First-principles data

According to GW (G0W0@r2SCAN), CaMg2N2 (P-3m1, no. 164) (start: r²SCAN) has a calculated band gap of 3.82 eV. Measurements on CaMg2N2 (P-3m1) find a band gap of 3.2 eV (trigonal P-3m1, powder, 300 K, diffuse reflectance).

At the r2SCAN+D4 level, SbAs3O2S3 (P21/m, no. 11) shows a volume of 23.1 Å³ per atom.

At the r2SCAN level, LaOsC2 (Cc, no. 9) shows a volume of 15.1 Å³ per atom.

According to PBE, BaCd2P2 (Pnnm, no. 58) has a net moment of 0.00 μB per atom.

According to r2SCAN+rVV10, CsNbTe3 (P63/mmc, no. 194) has an energy of formation of -0.77 eV per atom.

At the r2SCAN level, NiTi3S6 (P-31c, no. 163) shows a calculated band gap of 0.00 eV. Measurements on Ni0.3333TiS2 (alloy) find a band gap of 0 eV (a metal, no gap).

According to r2SCAN, GdPd2Si2 (I4/mmm, no. 139) has a density of 8.25 g/cm³, an energy above competing phases of -79 meV/atom, a cohesive energy of 5.27 eV/atom and a states at Fermi level of 0.43 per eV per atom.

According to r2SCAN+U, FeGeVO5 (C2/c, no. 15) has an energy of formation of -2.00 eV per atom.

At the r2SCAN level, Cu2MnFeS4 (Pmn21, no. 31) shows an energy of formation of -0.59 eV per atom.

At the r2SCAN+U+rVV10 level, WF3 (Fd-3m, no. 227) shows a largest atomic moment of 1.51 μB, a magnetisation of 0.00 T and a lead of parallel spins over the best other order of -17 meV per magnetic atom.

According to a fit to the RPA's screening (on r2SCAN's bands), LaAuSeS (Pbcm) has an inverse range of the screening of 1.32 Å⁻¹.

According to r2SCAN, Yb3InF (Pm-3m, no. 221) has a volume of 23.3 Å³ per atom.

At the r2SCAN level, BaMgCu2P2 (P-3m1, no. 164) shows a net moment of 0.00 μB per atom.

At the r2SCAN level, CsNiO (Cmcm, no. 63) shows a largest atomic moment of 0.63 μB, a magnetisation of 0.00 T and a lead of parallel spins over the best other order of -12 meV per magnetic atom.

At the HSE06 level, GaP shows a calculated least direct gap of 2.72 eV, a density of 4.09 g/cm³ and an energy above competing phases of -453 meV/atom. In the lab, it shows a smallest direct gap of 2.78 eV (E0 end point of the alloy series) and a density of 4130 kg/m³ (cubic -43m).

At the r2SCAN level, Li2GeIrO6 (R3, no. 146) shows an energy of formation of -1.51 eV per atom.

At the r2SCAN+rVV10 level, K2HgTe (Fm-3m) shows a density of 4.90 g/cm³, an energy above competing phases of 3 meV/atom and a cohesive energy of 2.17 eV/atom.

At the r2SCAN level, PaGa2 (I41/amd) shows a volume of 20.9 Å³ per atom.

At the PBE level, ErRhIrSi2 (P4/nmm) (remark: 4f moments left out) shows a net moment of 0.00 μB per atom.

According to r2SCAN+U, Li2V5F12 (R-3, no. 148) (remark: the magnetic order is undecided) has a net moment of 0.16 μB per atom.

At the r2SCAN level, Cs2TlGaF6 (Fm-3m, no. 225) shows an energy of formation of -2.84 eV per atom.

According to HSE06, on r2SCAN+rVV10's cells, YAgZn2Te4 (P3m1) has a HSE06 gap's slope with pressure of -57.4 meV per GPa.

According to r2SCAN, OsO2 (P21/c) has an energy of formation of -1.01 eV per atom. As measured, OsO2 (P42/mnm) has a formation enthalpy of -70.4 kcal/mol (298 K).

At the r2SCAN+rVV10 level, rhombohedral BiAlO3 (R3c, no. 161) shows an energy of formation of -2.35 eV per atom.

At the LDA against the same mixture level, KNb3O8 (Cmcm) (compare: mixture) shows an energy in LDA above the mixture of its competing phases of 28 meV per atom.

At the HSE06 level, AgCuFe2Te4 (Pm) shows a calculated band gap of 0.90 eV.

At the r2SCAN level, BaAg2Si2 (I4/mmm, no. 139) shows an energy of formation of -0.27 eV per atom.

At the r2SCAN+U level, Nd2MnMoO6 (P21/c, no. 14) shows an energy of formation of -2.93 eV per atom.

According to HSE06, MgPtF6 (R-3, no. 148) has a calculated band gap of 4.71 eV.

At the PBE level, TiV2Al (Fm-3m, no. 225) shows a volume of 15.2 Å³ per atom.

At the PBE level, AgBrCl4 (Pccm, no. 49) shows a net moment of 0.00 μB per atom.

According to PBE, Tl3Bi2Br9 (P-3m1, no. 164) has a density of 5.19 g/cm³, an energy above competing phases of 38 meV/atom and a cohesive energy of 2.46 eV/atom.